Task: estimate the AM05 result for Ga4B2P5Sb in P3m1.
Answer: calculated band gap 0.00 eV

Task: estimate the GGA-PBEsol result for CdHg$_{3}$MgSe$_{5}$ in C222, no. 21.
Answer: volume 28.3 Å³ per atom

Task: estimate the GGA-PBEsol result for MgAg$_{2}$TiSe$_{4}$ in I$\bar{4}$, no. 82 (remark: without LO-TO splitting).
Answer: highest zone-center phonon frequency 318 cm⁻¹

Q: What does rev-vdW-DF2 give for P$_{2}$Te$_{3}$ in C2/m, no. 12 (remark: doubtful: it relaxed to a cell whose proportions differ from the given one's by over 8%)?
A: The elastic constant C33 is 49.01 GPa, the elastic constant C44 is 15.58 GPa and the Poisson's ratio (Hill average) is 0.244.

Q: What does mBEEF give for LiYO2 in P4/nmm?
A: The volume is 12.3 Å³ per atom.
As measured, LiYO2 (P21/c) has a volume of 12.87 Å³/atom (diffraction).

Q: What does LDA give for Ba$_{2}$SrS$_{3}$ in P$\bar{3}$m1, no. 164?
A: The calculated smallest direct gap is 2.111 eV.

Q: What does GGA-PBEsol give for NbCo$_{6}$Al$_{5}$ in Cmmm, no. 65?
A: The net magnetic moment is 0.17 μB per atom.

Task: estimate the GGA-PBEsol result for NaHg$_{2}$GaS$_{4}$ in P1, no. 1.
Answer: density 5.327 g/cm³, mean distance to the nearest neighbour 2.378 Å, lattice constant a 6.913 Å, lattice constant b 7.001 Å and lattice constant c 8.389 Å

Q: What does EAM (force field) give for Ag$_{3}$Pd$_{5}$ in Cm, no. 8?
A: The energy relative to the Imm2 order is -3.431 meV/atom.

Q: What does GGA-PBEsol give for Sn3SSeTe in Imm2?
A: The volume is 27.0 Å³ per atom.

Task: estimate the HSE result for Al$_{3}$MoRu$_{2}$ in P4/mmm, no. 123 (on the lattice of Ti3MoRu2).
Answer: density of states within about 0.2 eV of the Fermi level 0.278 states/eV per atom

Task: estimate the TM result for BaCrS2 in P4/nmm (+3% biaxial strain in the (001) plane).
Answer: net magnetic moment 1.00 μB per atom

Task: estimate the LDA result for Hf$_{4}$Co$_{2}$Cu in R$\bar{3}$m, no. 166.
Answer: density of states within about 0.2 eV of the Fermi level 1.032 states/eV per atom

Task: estimate the r²SCAN result for SrAuAl$_{2}$Ge in I4mm, no. 107 (at 1.5 GPa).
Answer: density of states within about 0.2 eV of the Fermi level 0.236 states/eV per atom

Q: What does PET-OMat-S (machine-learned potential) give for Nb4Ni3 in P6/mmm (on the lattice of Nb4Au3)?
A: The shear modulus (Hill average) is 53.15 GPa, the Young's modulus (Hill average) is 133.8 GPa, the elastic constant C11 is 150.0 GPa, the elastic constant C12 is 57.57 GPa, the elastic constant C13 is 47.91 GPa and the elastic constant C33 is 239.3 GPa.

Q: What does GGA-PBEsol give for Na$_{2}$Nb$_{2}$Se$_{3}$Te in P3m1, no. 156 (remark: without LO-TO splitting)?
A: The highest zone-center phonon frequency is 307 cm⁻¹.

Q: What does HSE give for LiUFe$_{4}$P$_{4}$ in Cmmm, no. 65 (remark: doubtful: it includes the strain energy of another functional's geometry)?
A: The formation energy is -0.29 eV per atom.

Q: What does GGA-PBEsol give for Li$_{2}$NaTa$_{3}$O$_{9}$ in P$\bar{3}$m1, no. 164?
A: The mean electron effective mass is 0.41 electron masses.

Q: What does GGA-PBEsol give for Au$_{2}$ZnSiS$_{3}$Se in Cm, no. 8 (remark: doubtful: it relaxed to a cell whose proportions differ from the given one's by over 8%)?
A: The bulk modulus is 40 GPa.

Task: estimate the GGA-PBEsol result for CsRbMgFeH6 in P3m1 (remark: doubtful).
Answer: mean electron effective mass 1.08 electron masses

Task: estimate the DSH result for RbHg$_{2}$GaTe$_{4}$ in I222, no. 23 (on the lattice of RbHg2InTe4).
Answer: calculated band gap 2.15 eV

Q: What does MACE-MPA-0 (machine-learned potential) give for FeRhNi$_{6}$ in Fmmm, no. 69?
A: The lowest optical phonon at the zone centre (negative if imaginary) is 117.6 cm⁻¹.

Q: What does r²SCAN give for Mn$_{2}$Ni$_{3}$ in I4/mmm, no. 139 (remark: not the ground state)?
A: The density of states within about 0.2 eV of the Fermi level is 0.661 states/eV per atom, the spin polarisation near the Fermi level is -54.79 % and the largest spin moment on one atom is 3.753 μB.

Q: What does MS-PBEl give for La2BiSbO4Te2 in Amm2?
A: The volume is 21.0 Å³ per atom.

Task: estimate the TM result for CaRh$_{2}$O$_{6}$ in P$\bar{3}$1m, no. 162.
Answer: spin polarisation near the Fermi level -76.58 % and largest spin moment on one atom 0.942 μB

Q: What does SOGGA give for Na2TaBiSe6 in R-3 (remark: doubtful: it includes the strain energy of another functional's geometry)?
A: The formation energy is -0.44 eV per atom.

Task: estimate the r²SCAN result for CuSiP$_{2}$ in I$\bar{4}$2d, no. 122.
Answer: volume 17.7 Å³ per atom

Task: estimate the r²SCAN result for Ga$_{5}$N$_{2}$Sb$_{3}$ in Cm, no. 8.
Answer: calculated band gap 0.00 eV

Task: estimate the GGA-PBEsol result for In$_{2}$Ru in P4/mmm, no. 123.
Answer: density of states within about 0.4 eV of the Fermi level 0.479 states/eV per atom

Task: estimate the r2SCAN+D3(BJ) result for W$_{2}$V$_{2}$S$_{5}$Te$_{3}$ in Pm, no. 6 (-1.5% biaxial strain in the (100) plane).
Answer: lattice constant a 5.731 Å, lattice constant b 3.238 Å, lattice constant c 13.08 Å, density 6.936 g/cm³, mean distance to the nearest neighbour 2.438 Å and shortest distance from V to its first shell of neighbours 2.303 Å

Q: What does TPSS give for KLaSn$_{2}$O$_{6}$ in P4/mmm, no. 123?
A: The volume is 13.6 Å³ per atom.

Task: estimate the rVV10 result for C$_{10}$H$_{24}$As$_{2}$O$_{4}$ in C2/m, no. 12 (remark: without LO-TO splitting).
Answer: highest zone-center phonon frequency 3036 cm⁻¹